First-principles data

Calculations on InScO₃ in P6₃/mmc (lattice parameters set to InGaO₃ values) with MACE-MPA-0+D3(BJ) (machine-learned potential) (remark: without LO-TO splitting) yield a highest optical phonon frequency at Γ of 685 cm-1.
With DFT-PBEsol, we obtain for ScNiSb in F4̄3m (lattice parameters set to LuNiSb values) a shear modulus (VRH average) of 60.42 GPa, an aggregate Young's modulus Y (VRH) of 146.0 GPa, a second-order elastic constant C11 of 166.2 GPa, a second-order elastic constant C12 of 41.83 GPa and a second-order elastic constant C44 of 59.27 GPa.
With DFT-PBE, we obtain for Hf3Zr3CN5 in Cm (+3% uniaxial strain along [100], other dimensions held) a density of states N(E) averaged over approximately EF ± 0.4 eV of 0.277 states/eV per atom, a strain energy of 14.64 meV atom⁻¹ and an applied uniaxial stress (σ > 0 for tension) of 12.68 GPa.
Calculations on KScZr₂O₆ in Amm2 with DFT-PBE yield an electron effective mass m* of 1.71 m0.
With PET-OMAD-S (machine-learned potential), we obtain for Mg₂AsBr in R3̄m (under biaxial strain of -1% in the (101̄0) plane) a strain energy of 1.158 meV atom⁻¹ and a mean in-plane stress (negative in compression) of -0.810 GPa.
Calculations on LiFe₆Ge₄ in R3̄m (under biaxial strain of +1.5% in the (0001) plane) with DFT-PBEsol yield a maximum site-projected spin moment of 1.692 Bohr magnetons and a mean in-plane stress (negative in compression) of 4.749 GPa.
Calculations on Hg2Cd4Se3Te3 in P3m1 with r2SCAN+D3(BJ) (remark: doubtful) yield a shear modulus (VRH average) of 11.90 GPa, an aggregate Young's modulus Y (VRH) of 32.90 GPa, a second-order elastic constant C11 of 62.20 GPa, a second-order elastic constant C12 of 43.21 GPa, a second-order elastic constant C13 of 33.35 GPa and a second-order elastic constant C33 of 76.08 GPa.
Calculations on a 2D form of HfSSe (+1.6% uniaxial strain along the shortest lattice vector) with DFT-PBEsol (remark: without LO-TO splitting) yield a highest optical phonon frequency at Γ of 306 cm-1.
With DFT-PBE, we obtain for Pt₆ZnSn in P4/mmm a cell parameter a of 5.648 angstrom, a cell length c of 3.997 angstrom, a mass density of 17.64 g/cm3, a mean nearest-neighbour (NN) spacing of 2.793 angstrom, a shortest Sn–X distance (X in the first shell) of 2.824 angstrom and a maximum first-shell Sn–neighbour separation r_max of 2.853 angstrom.
Calculations on alpha-quartz SiO₂ in P3₁21 with DFT (LDA) yield a cell volume per atom of 11.4 A^3/atom. Measurements on it find a volume of 13.03 Å³/atom (diffraction).
Calculations on antifluorite Na₂O (under uniaxial strain of +2.4% in the [111] direction) with DFT (r2SCAN) yield an εs of 6.7. As measured, unstrained Na2O (Fm-3m) has a static permittivity of 15 (at 450 MHz).
Calculations on Co₄Hf₄Ge₇ in I4/mmm (under biaxial strain of -0.5% in the (001) plane) with DFT-PBE yield a cell parameter a of 13.13 angstrom, a cell length c of 5.223 angstrom, a mass density of 10.75 g/cm3, a mean nearest-neighbour (NN) spacing of 2.526 angstrom, a shortest Ge–X distance (X in the first shell) of 2.424 angstrom and a maximum first-shell Ge–neighbour separation r_max of 3.143 angstrom.